First-principles data

At the r²SCAN level, orthorhombic Ir5 Mn1 [Cmmm, #65] shows a density of states within about 0.2 eV of the Fermi level of 0.804 states/eV per atom, a spin polarisation near the Fermi level of 23.06 % and a largest spin moment on one atom of 3.474 μB.
At the r2SCAN+SOC level, TaAlF6 [Fm-3m] (remark: doubtful) shows an electron effective mass of 4.00 electron masses.
At the evGW@r2SCAN level, monoclinic Ga1 In1 N6 Y4 [Cm, #8] shows a calculated smallest direct gap of 2.072 eV.
According to HSE, monoclinic Ca2 Cl3 O2 [C2/m, #12] has a lowest optical phonon at the zone centre (negative if imaginary) of 82.88 cm⁻¹.
According to PET-OMAD-S (machine-learned potential), tetragonal Ca4 Cl1 P1 Te2 [I4/mmm, #139] has a bulk modulus of 37 GPa.
According to PBEsol+U, tetragonal O4 Si1 Ti1 [I-4m2, #119] (remark: without LO-TO splitting) has a highest zone-center phonon of 805 cm⁻¹.
According to DD-RSH-CAM, tetragonal Ba1 Pb2 Sn1 Te4 [P4/mmm, #123] has a calculated band gap of 0.79 eV.
According to GGA-PBEsol, LiN3 [R-3m] has a static dielectric constant of 9.2.
At the r²SCAN level, orthorhombic Al4 As1 P2 Sb1 [Pmm2, #25] shows a calculated band gap of 0.83 eV.
According to LAK, orthorhombic Al2 Ni3 Y1 [Cmmm, #65] (remark: doubtful: it includes the strain energy of another functional's geometry) has a formation energy of -0.52 eV per atom.
At the GFN1-xTB (tight binding) level, 2H-WSe2 (-1.5% strain applied along the [11-20] axis) shows a volume of 18.6 Å³ per atom. As measured, unstrained WSe2 (P63/mmc) has a volume of 20.26 Å³/atom (diffraction).
According to TASK, monoclinic H2 Hf1 S1 Se1 [C2/m, #12] has a calculated band gap of 1.58 eV.